Compound	Symmetry	Case	Functional	Remark	Result	experiment
Co₂Al₉	P2₁/c	-	r2SCAN	-	formation energy of the most stable exchange antisite pair 2.22 eV	-
SnSO₄ (stannous sulfate)	Pnma	-	HSE06	-	calculated minimum vertical gap between the valence and conduction bands 5.47 eV; calculated Eg (with SOC) 5.43 eV	-
(101̄1)-oriented Zr₂Be₁₇ surface	R3̄m	-	r2SCAN+rVV10	-	electron work function 4.5 eV	-
Ba2BS6	P21/c	-	r2SCAN+rVV10	-	bulk modulus K 32 GPa	-
Ni5Ir10Au3	P-3m1	-	r2SCAN	the magnetic order is undecided	magnetic moment per atom 0.2 Bohr magnetons per atom	-
(001)-oriented Ca₃YSc₈O₁₆ surface	Pm	-	r2SCAN	-	specific surface energy 1.2 J/m²	-
Li6Zn2P	P-3m1	-	r2SCAN	-	bulk modulus K 41 GPa	-
Dy₂O₃ (dysprosium oxide)	Pnma	-	r2SCAN	-	bulk modulus K 164 GPa	Dy2O3 (Ia-3): bulk modulus 144 GPa (powder, sonic resonance)
CuIrTe₄	P2/m	-	r2SCAN+rVV10	-	mean atomic volume 24 Å³/atom	-
Ta4PtZn2	Immm	-	r2SCAN	-	crystallographic density Dx 15.17 g/cm^3; crystal binding energy relative to isolated atoms 5.93 eV/atom; N(EF) 0.622 per eV per atom	-
AlHfTaN4	P21/c	-	TASK	-	calculated band gap Eg 0.3 eV	-
(130)-oriented CoCuIn₂Sn₄ surface	C2/m	spin-restricted	r2SCAN	perhaps lowered by a distortion	specific surface energy 0.6 J/m²	-
TiNb₇N₁₂	Pmm2	-	r2SCAN	-	calculated band gap Eg 0.0 eV	-
Ge₄Te₃Se	P3m1	-	r2SCAN	-	crystallographic density Dx 5.45 g/cm^3; crystal binding energy relative to isolated atoms 3.20 eV/atom	-
Mo₂GeN	P6̄m2	-	r2SCAN	-	magnetic moment per atom 0.0 Bohr magnetons per atom	-
Ag₃VS₄	P4̄3m	-	r2SCAN	-	crystallographic density Dx 3.90 g/cm^3; signed distance to the hull of all other phases (positive above) 31 meV atom⁻¹; crystal binding energy relative to isolated atoms 3.60 eV/atom	-